{"compound": "tungsten sulfide selenide", "space_group": "Pm, #6", "method": "hybrid DFT (HSE06)", "calculated VBM–CBM gap [eV]": 1.46, "lab value": "WSeS (P3m1): optical gap = 1.9 eV (film, 1 layer, 0 K, photoluminescence)"}